WReSeS₃, 2D slab, uniaxial ε = -2% along the shortest lattice translation; DFT (PBEsol); theoretical band gap: 0.0 eV
ruthenium indium fluoride (RuInF₆) (space group R3̄m, no. 166); PBEsol+SOC (remark: not the ground state); theoretical band gap: 0.2 eV
monoclinic BaBiO₃ (space group C2/m, no. 12), +1.5% strain applied along the [001] axis; HSE06 hybrid DFT; theoretical band gap: 1.0 eV
wadsleyite (Mg2SiO4) (space group Imma), +1.2% biaxial strain in the (001) plane; M06-2X; theoretical band gap: 9.8 eV; vs expt.: unstrained Mg2SiO4 (Pnma): optical gap 8.4 eV (optical absorption and reflectivity)
titanium molybdenum selenide (Ti₃MoSe₈) (space group P3̄m1, no. 164); HSE06 hybrid DFT; theoretical band gap: 0.0 eV
cesium palladium sulfide (Cs₂PdS₂) (space group Cmc2₁, no. 36), -1.2% biaxial strain parallel to (100); HSE06 hybrid DFT; theoretical band gap: 2.2 eV
Na4Al4As3P (space group P1), on the lattice of Na4In4As3P; sX-LDA; theoretical band gap: 0.3 eV
titanium selenide (TiSe₂) (space group R3̄m, no. 166); HSEsol; theoretical band gap: 0.0 eV; vs expt.: TiSe2 (P-3m1): band gap 0.07 eV
C₃H₁₂GaN (space group R3m, no. 160), under 6 GPa pressure; r²SCAN+D4; theoretical band gap: 5.7 eV
niobium molybdenum oxide (Nb₂MoO₈) (space group Cmm2, no. 35), [010] axis strained by -3.6%, remaining dimensions unchanged; r2SCAN meta-GGA; theoretical band gap: 1.7 eV
HfZr₄C₄N (space group I4/mmm, no. 139); SCAN; theoretical band gap: 0.0 eV
Ga₂Al₄Sb₃As₃ (space group P3m1, no. 156); r²SCANh; theoretical band gap: 1.2 eV
rubidium silver mercury selenide (RbAgHgSe₂) (space group I4̄m2, no. 119), in the unit cell of RbAgHgTe₂; HSE06 hybrid DFT; theoretical band gap: 0.8 eV
titanium tantalum vanadium carbide (Ti₂TaV₃C₄) (space group P3̄m1, no. 164), under 8 GPa pressure; HISS (remark: doubtful: the cell isn't fully relaxed); theoretical band gap: 0.0 eV
ZrSe3 (space group Cmcm), at 4.5 GPa; HSE06+D3(BJ) (remark: doubtful); theoretical band gap: 0.5 eV; vs expt.: ZrSe3 (ZrSe3 type, P21/m) at ambient pressure: optical gap 1.25 eV
defect chalcopyrite CoGa₂S₄, ↑↑ spin arrangement; PBE0; theoretical band gap: 3.3 eV